Computed values

With DFT (PBEsol), we obtain for Zr3TiCo4Sb4 [P-43m] a volume of 17.8 Å³/atom. Calculations on WMoO4 [Cm] with PBE+D3(BJ) yield a volume of 11.5 Å³/atom. With MACE-MPA-0+D3(BJ) (machine-learned potential), we obtain for hafnon (hafnium silicate) a volume of 10.8 Å³/atom. As measured, it has a volume of 10.73 Å³/atom (diffraction). Calculations on CaLa [Pm-3m] with DFT (PBEsol) yield a volume of 37.5 Å³/atom. With DFT (PBEsol), we obtain for Sc3CdC [Pm-3m, No. 221] a volume of 18.4 Å³/atom. Calculations on PdTeSe [P3m1] with DFT (PBEsol) yield a volume of 21.4 Å³/atom. Calculations on MgZnI4 [P2/m, No. 10] with PET-MAD-S 1.6+D3(BJ) (machine-learned potential) yield a volume of 32.6 Å³/atom. Calculations on Mg2CdZn2CuO6 [Cm] with DFT (PBE) yield a volume of 12.9 Å³/atom. With DFT (PBEsol), we obtain for cubic BaZrO3 [Pm-3m] a volume of 14.9 Å³/atom. In experiments on BaZrO3 (Pm-3m), the volume is 14.73 Å³/atom (diffraction). Calculations on MgCdGa4O8 [F-43m, No. 216] with MACE-MPA-0+D3(BJ) (machine-learned potential) yield a volume of 11.1 Å³/atom. Calculations on KLi4NbO5 [P-1, No. 2] with DFT (PBE) yield a volume of 11.3 Å³/atom. With PET-OMAD-S (machine-learned potential), we obtain for HfZr2TiN2 [Amm2, No. 38] a volume of 14.6 Å³/atom. With rigid-ion Morse (force field), we obtain for SnSi3O8 [P2/m, No. 10] a volume of 9.2 Å³/atom. With PET-MAD-S 1.6+D3(BJ) (machine-learned potential), we obtain for Cd3ZnTe3S [R3m, No. 160] a volume of 30.2 Å³/atom. Calculations on MgZnO2 [P3m1, No. 156] with CHGNet 0.3.0 (machine-learned potential) yield a volume of 12.3 Å³/atom. Calculations on In5GaAl2P8 [Fmm2, No. 42] with DFT (PBE) yield a volume of 24.6 Å³/atom.